First-principles data

orthorhombic ordered Ta₀.₅Nb₀.₅Mo₃ (Amm2) by SOGGA → density of states within about 0.2 eV of the Fermi energy 0.498 states/eV per atom
trigonal SrMgCu₂Ge₂ (P3̄m1) by DFT (r2SCAN) → density of states within about 0.2 eV of the Fermi energy 0.398 states/eV per atom, orientationally averaged unscreened plasma frequency 4.728 eV, Drude ħω_p (ab-plane component) 5.008 eV, ħω_p,c 4.112 eV, direction-averaged ρλ 14.75 10⁻¹⁶ Ω m², bulk resistivity × MFP, basal plane 13.54 10⁻¹⁶ Ω m²
trigonal MgCd₃SeTe₃ (P3m1), +1.5% axial strain in the [112̄0] direction by DFT (r2SCAN) → lowest q = 0 optical phonon frequency ν_opt (minus sign if imaginary) 24.72 cm⁻¹
TiSiC2 (R3m), at 3 GPa by DFT (PBEsol) → lowest q = 0 optical phonon frequency ν_opt (minus sign if imaginary) 161.8 cm⁻¹, direction-averaged lattice contribution to the thermal conductivity at 300 K 107.2 W/(m K), lattice thermal conductivity κ_⊥ (normal to c) at 300 K 131.7 W/(m K), κ_ph ∥ c at 300 K 58.19 W/(m K), isotopically pure lattice thermal conductivity κ_pure at 300 K, averaged over x, y and z 118.9 W/(m K)
monoclinic W₂O₂Cl₃F₃ (Pm) by optPBE-vdW → density of states within about 0.4 eV of the Fermi energy 0.628 states/eV per atom
tetragonal NaAg₄Br₅ (I4/mmm), biaxially strained by -0.8% in the (001) plane by MACE-MPA-0 (machine-learned potential) → lowest q = 0 optical phonon frequency ν_opt (minus sign if imaginary) 20.78 cm⁻¹
rhombohedral Ta₂PtCu₃ (R3̄m) by HSEsol → calculated bandgap energy 0.00 eV
rhombohedral ZnScSe₂ (R3̄m) by hybrid DFT (HSE06) → enthalpy of formation -1.14 eV atom⁻¹
RbKAg2Te2 (P-3m1) by DFT (r2SCAN) → lowest q = 0 optical phonon frequency ν_opt (minus sign if imaginary) 37.44 cm⁻¹, direction-averaged lattice contribution to the thermal conductivity at 300 K 1.301 W/(m K), lattice thermal conductivity κ_⊥ (normal to c) at 300 K 1.644 W/(m K), κ_ph ∥ c at 300 K 0.615 W/(m K), isotopically pure lattice thermal conductivity κ_pure at 300 K, averaged over x, y and z 1.308 W/(m K)
cubic VCr₂ (Fd3̄m) by HSEsol → calculated bandgap energy 0.00 eV
zinc-blende beryllium sulphide, biaxially strained by -1% in the (110) plane by r²SCAN+D3(BJ)-ATM → cell volume per atom 14.0 Å³/atom
tetragonal MnRh₂Al₃ (P4/mmm) by DFT (PBEsol) → density of states within about 0.2 eV of the Fermi energy 0.478 states/eV per atom, near-E_F spin polarization -63.20 %, highest spin moment of any atom 1.733 μ_B
orthorhombic ordered Sn₀.₁₂₅Ge₀.₆₂₅Si₀.₂₅ (Amm2) by DFT (r2SCAN) → enthalpy of formation 0.06 eV atom⁻¹
tetragonal FeGe₂ (iron digermanide) (I4/mcm), -1.6% axial strain in the [001] direction by DFT-LDA → density of states within about 0.2 eV of the Fermi energy 0.526 states/eV per atom, near-E_F spin polarization -25.85 %, highest spin moment of any atom 1.167 μ_B, strain energy 2.971 meV/atom, applied uniaxial stress (σ > 0 for tension) -4.599 GPa [experiment: unstrained FeGe2 (I4/mcm): ordered moment 1.2 μB (for Fe)]
anticotunnite lithia, biaxially strained by +2.4% in the (001) plane, cell otherwise fixed by rigid-ion Morse (force field) → strain energy 4.682 meV/atom, average in-plane normal stress (+ tensile, − compressive) 3.725 GPa
tetragonal CaPd₂Zn₂ (I4/mmm) by hybrid DFT (HSE06) → bulk modulus B 74 GPa
tetragonal Ga₂At₃ (I4₁/amd), biaxially strained by +1.5% in the (110) plane, cell otherwise fixed by SCAN+rVV10 (remark: doubtful) → density of states within about 0.2 eV of the Fermi energy 0.121 states/eV per atom
monoclinic Ca₂SnGeSe₄ (P2/m), biaxially strained by -2.25% in the (001) plane, cell otherwise fixed by hybrid DFT (HSE06) → lowest q = 0 optical phonon frequency ν_opt (minus sign if imaginary) 14.81 cm⁻¹
MoCu3Al2 (P4/mmm) by DFT (PBEsol) (remark: without LO-TO splitting) → highest phonon wavenumber at q = 0 (without LO–TO splitting) 301 cm⁻¹
monoclinic K₃AgBr₃I (Cm) by optB88-vdW → enthalpy of formation -1.80 eV atom⁻¹
tetragonal VMnGa (I4mm) by hybrid DFT (HSE06) → bulk modulus B 200 GPa
Sn3Ge4C3 (Cm) by DFT-LDA → enthalpy of formation 0.59 eV atom⁻¹
tetragonal Zn₂SnGeP₄ (I4̄), shear strain of +1.2% between the [100] and [001] directions by DFT (r2SCAN) (remark: without LO-TO splitting) → highest phonon wavenumber at q = 0 (without LO–TO splitting) 375 cm⁻¹
hexagonal YLiO₂ (P6₃/mmc) by MACE-MPA-0 (machine-learned potential) (remark: without LO-TO splitting) → highest phonon wavenumber at q = 0 (without LO–TO splitting) 859 cm⁻¹
triclinic ZnFeP₂O₇ (P1) by DFT (PBEsol) → enthalpy of formation -1.90 eV atom⁻¹
tetragonal Sc₃RuCu₂ (P4/mmm) by DFT (PBEsol) → bulk modulus B 112 GPa
trigonal HgZn₂SeTe₂ (P3m1) by hybrid DFT (HSE06) → calculated direct gap E_g,dir 0.495 eV, hole effective mass (harmonic mean over directions) 0.171 m_0
KNa2LaI6 (R3), +1.5% biaxial strain in the (0001) plane by r²SCAN+D3(BJ) → strain energy 1.130 meV/atom, average in-plane normal stress (+ tensile, − compressive) 0.286 GPa
trigonal Cd₃Hg₂Zn₃S₈ (P3m1) by DFT (r2SCAN) → lowest q = 0 optical phonon frequency ν_opt (minus sign if imaginary) 16.70 cm⁻¹
monoclinic MgY₄Se₇ (Cm), +2% axial strain in the [010] direction by DFT (PBEsol) (remark: doubtful) → low-frequency dielectric constant 20.8
monoclinic Ca₂NbN₃ (C2/c) by hybrid DFT (HSE06) → enthalpy of formation -1.23 eV atom⁻¹
rhombohedral LaRhF₆ (R3̄) by DFT (PBEsol) → average nearest-neighbor distance 2.013 Å, average distance from the La site to its 6 nearest neighbors 2.320 Å